First-principles data

LiMnP (P42/mmc, tetragonal) / HSE06+D3 / calculated smallest direct gap: 2.84 eV / density ρ: 3.28 g/cc; vs experiment: LiMnP (LiMnP type, P4/nmm): density = 3.05 g/cm³ (measured density)
B2BiO6Sb (Pc, monoclinic) / r2SCAN / enthalpy of formation: -1.95 eV atom⁻¹
cubic sodium tetraselenoantimonate (I-43m, cubic) / HSE06 / calculated smallest direct gap: 1.99 eV
Co4NiY (P6/mmm, hexagonal) / PBE / calculated energy band gap: 0.00 eV
AgBaSb (P63/mmc, hexagonal) / r2SCAN+rVV10 / calculated energy band gap: 0.26 eV
LiGdW2O8 (lithium gadolinium double tungstate) (I-4, tetragonal) / r2SCAN+U / mean atomic volume: 12.5 Å³ per atom
B2Hf4O11 (C2, monoclinic) / PBE / enthalpy of formation: -3.11 eV atom⁻¹
M-yttrium orthotantalate / HSE06 / calculated smallest direct gap: 5.87 eV; vs experiment: optical gap = 5.0 eV (single crystal, absorption edge from Tauc plots of polarized transmittance)
CaGa6N6 (P-3m1) / r2SCANh / mean atomic volume: 12.1 Å³ per atom
Li7N2F (P-3m1) / r2SCAN / enthalpy of formation: -0.95 eV atom⁻¹
WO3 (R-3c) / r2SCAN / enthalpy of formation: -2.27 eV atom⁻¹; vs experiment: WO3 (P21/c): formation enthalpy = -842.9 kJ/mol
mercury thioindate thiospinel / r2SCAN, on the structure from r2SCAN+rVV10, of the electrons alone, at long wavelengths / n_r2SCAN: 2.762 / r2SCAN birefringence: 0.000
Li2O2 (P21/c) / r2SCAN / enthalpy of formation: -1.44 eV atom⁻¹; vs experiment: Li2O2 (P63/mmc): formation enthalpy = -634.3 kJ/mol (298.15 K)
CuSn2Sr (Cmcm, orthorhombic) / PBE / mean atomic volume: 26.1 Å³ per atom; vs experiment: volume = 25.24 Å³/atom (diffraction)
Sr2ZnN2 (I4/mmm) / r2SCAN+rVV10 / density ρ: 4.76 g/cc / signed distance to the hull of all other phases (positive above): -149 meV atom⁻¹ / cohesive energy Ec: 3.80 eV atom⁻¹
Na2Co2O5 (Ccc2) / r2SCAN / total magnetic moment per atom: 0.00 μB/atom